Calculated properties

When a neutral Fe vacancy (V$_{Fe}$) in Fe$_4$Ni$_5$Al$_{10}$ [#166] (Fe-rich limit) is calculated with DFT (r2SCAN), the defect formation enthalpy ΔH$_f$ is 0.25 eV.

We ran r2SCAN+rVV10 on a (001) slab of Ag$_2$ZnSnTe$_2$S$_2$ [#42] and found that its surface energy σ is 0.48 J/m2.

When Ba5Pt2Ga2O5 [I4/mmm] is calculated with DFT (r2SCAN), the shear modulus μ is 40 GPa and the elastic modulus is 103 GPa.

When Ta$_2$Co$_3$Rh$_3$ [#229] is calculated with DFT (r2SCAN), the bulk modulus K is 245 GPa.

When CuO [#2] is calculated with r2SCAN+U+rVV10, the shear modulus μ is 47 GPa and the elastic modulus is 126 GPa. Experimentally, CuO (C2/c) has a shear modulus of 47 GPa (polycrystal, measured elastic data extrapolated to full density) and a Young's modulus of 125 GPa (polycrystal, measured elastic data extrapolated to full density).

When the (101) surface of Ba2PdH4 [P1] is calculated with r2SCAN+rVV10 (remark: may be polar), the surface energy σ is 0.63 J/m2.

When titanite-type CaAlTaO$_5$ is calculated with hybrid DFT (HSE06), the theoretical min. direct gap is 5.70 eV, the crystallographic density D$_x$ is 5.38 g/cm³ and the decomposition energy (negative if stable) is -7 meV/atom.

We ran hybrid DFT (HSE06) on PbCu$_2$SiS$_4$ [#31] and found that its theoretical min. direct gap is 2.54 eV, its theoretical electronic band gap E$_g$ with SOC included is 1.67 eV, its crystallographic density D$_x$ is 4.87 g/cm³ and its decomposition energy (negative if stable) is 22 meV/atom. In experiments on PbCu2SiS4 (α, trigonal), the band gap is 1.69 eV and the density is 5.0664 g/cm³ (calculated from X-ray cell).

When In2GaAlP4 [Pc] is calculated with hybrid DFT (HSE06), the theoretical min. direct gap is 2.31 eV.

We ran r2SCAN+rVV10 on SrCuInS$_3$ [#63] and found that its bulk modulus K is 64 GPa.

When spinel MgGa$_2$O$_4$ is calculated with a fit to the RPA's screening (on r2SCAN's bands), the inverse screening length is 1.46 Å⁻¹.

When a neutral In vacancy in ScIn2TaO6 [P312] is calculated with DFT (r2SCAN), the M$_{tot}$(with vacancy) − M$_{tot}$(pristine) is 0.00 Bohr magnetons.